Simulation summary

orthorhombic Ti₁₃Nb₃ in Amm2, Hf substitutional on Ti (site 1 of 7), 1 in every 26 substituted | r²SCAN+SOC | density of states N(E) averaged over approximately EF ± 0.4 eV 1.296 states/eV per atom
cubic inverse perovskite Ca₃SiO, Sb substitutional on Si, 1 in every 7 substituted | HSE06 | computed largest Eg near the Fermi energy 0.507 eV | computed energy gap between occupied and unoccupied states 0.000 eV [lab value: undoped Ca3SiO (Pnma): band gap = 0.87 eV (powder, diffuse reflectance)]
Ba2PtCuZn6 in R-3m | PET-OMat-S (machine-learned potential) | formation energy from the elements -0.32 eV per atom
rhombohedral NaLuO₂(112̄0) in R3̄m, slab thickness = 9.9 Å | r2SCAN | ionisation energy 4.32 eV
orthorhombic PtAgF₄ in Fmmm, Cd substitutional on Ag, 1 in every 4 substituted | MACE-MPA-0 (machine-learned potential) | ΔE_sub -2.78 eV
orthorhombic zirconium(IV) telluride in Cmc2₁ | r²SCAN+D3(BJ) (remark: doubtful) | density of states N(E) averaged over approximately EF ± 0.4 eV 0.255 states/eV per atom
monoclinic CaY₂Se₄ in P2/m, Te substitutional on Se (5-fold site), 1 in every 16 substituted | MACE-MPA-0 (machine-learned potential) | ΔE_sub 0.87 eV
orthorhombic Mg₂CdS₂Se(010) in Cmc2₁, slab thickness = 10.7 Å | HSE06 | surface energy σ 0.47 J m⁻²
rhombohedral La₆SeSO₆ in R3 | B3LYP (remark: doubtful: it includes the strain energy of another functional's geometry) | excess enthalpy over a mechanical mixture of R3̄ La₃SO₃ and R3̄ La₃SeO₃ 2.723 meV atom⁻¹
tetragonal LaZnGa₃ in I4mm, neutral Zn self-interstitial, periodic cell with 25 atoms | HISS | density of states N(E) averaged over approximately EF ± 0.4 eV 0.232 states/eV per atom
Ca2MgCu4Si3 in C222, La substituting for Ca, 1 in 6 | r²SCAN+SOC (remark: doubtful: it includes the strain energy of another functional's geometry) | ΔE_sub -0.77 eV
Mg2SeS in P4/mmm | HSE06 | computed bandgap energy 3.09 eV
Ti3VCN3 in R3m, B substituting for N (site 2 of 3), 1 in 12 | HSE06 | density of states N(E) averaged over approximately EF ± 0.4 eV 0.320 states/eV per atom
YSbS3 in P21/m, (010) surface, 12.2 Å film | r2SCAN | CBM depth below vacuum 3.47 eV
tetragonal Hf₂Pt₂InSb(110) in I4̄2d, slab thickness = 8.9 Å | LDA | vacuum work function 4.19 eV
hexagonal HfZrSbAs(112̄0) in P6̄m2, slab thickness = 9.7 Å | r2SCAN | vacuum work function 3.99 eV
tetragonal La₂AgAl₇ in P4mm, Zn substitutional on Al (site 4 of 5), 1 in every 28 substituted | HSE06 | ΔE_sub -0.20 eV
monoclinic BaPtPd₂ in C2/m, neutral Pd-site vacancy, 36-atom cell, chemical potentials of the pure elements | r²SCAN+rVV10 (remark: doubtful: it includes the strain energy of another functional's geometry) | E_form 1.59 eV
cubic trisilicon tetranitride, Rh substitutional on Si (4-fold site), 4.17% Rh doping | DD-RSH-CAM (remark: doubtful) | computed largest Eg near the Fermi energy 1.961 eV | computed energy gap between occupied and unoccupied states 1.961 eV [lab value: undoped Si3N4 (cubic spinel, Fd-3m): band gap = 4.8 eV (powder, soft X-ray absorption and emission spectroscopy)]
tetragonal WCr₄ in I4/m, neutral O at an interstitial site, periodic cell with 25 atoms | HSEsol | density of states N(E) averaged over approximately EF ± 0.4 eV 0.506 states/eV per atom
cubic Rb₂NbCl₆ in Fm3̄m, Te substitutional on Cl, 1 in every 24 substituted | PBEsol | density of states N(E) averaged over approximately EF ± 0.4 eV 0.676 states/eV per atom
orthorhombic Mg₅Y₆Bi in Immm, neutral Bi antisite on the Mg site (site 1 of 3), periodic cell with 24 atoms | LDA | density of states N(E) averaged over approximately EF ± 0.4 eV 0.812 states/eV per atom
triclinic Ca₃Au₈Sn₃ in P1̄, neutral O at an interstitial site, periodic cell with 28 atoms | HSE06 | density of states N(E) averaged over approximately EF ± 0.4 eV 0.304 states/eV per atom
Ba4Mg3Ag in P4/mmm, (110) surface, 8.9 Å film | HISS | vacuum work function 2.50 eV
orthorhombic GaAl₅SbAs₅ in Pmm2 | HSE06 | computed bandgap energy 1.66 eV
orthorhombic ordered Ge₂.₅Si₁.₅C(010) in Imm2, slab thickness = 7.3 Å | LDA (remark: doubtful: it includes the strain energy of another functional's geometry) | surface energy σ 1.03 J m⁻²
LaVOSe2 in C2/m, (010) surface, 7.8 Å film | HSE06 (remark: doubtful: it includes the strain energy of another functional's geometry) | surface energy σ 0.87 J m⁻²
monoclinic Sr₂PdGe₂(010) in C2/m, slab thickness = 8.8 Å | r2SCAN | density of states N(E) averaged over approximately EF ± 0.2 eV 0.440 states/eV per atom
In8PAs7 in R3m | r2SCAN | formation energy from the elements -0.39 eV per atom
orthorhombic VSe₅ in Cmcm | HSE06+D3(BJ) | magnetic moment 0.17 μ_B/atom
Ta3NbMo4 in Im-3m | r2SCAN (remark: doubtful) | arithmetic mean of the Voigt and Reuss shear moduli 80.42 GPa | E_Hill 216.8 GPa | C11 399.8 GPa | isotropic Poisson ratio (VRH) 0.348 | polycrystalline longitudinal sound velocity 5.205 km s⁻¹ | vt (polycrystal) 2.514 km s⁻¹
tetragonal VSiSb(100) in P4/nmm, slab thickness = 5.3 Å | r2SCAN | degree of spin polarisation around EF -64.30 % | largest on-site spin moment 1.909 Bohr magnetons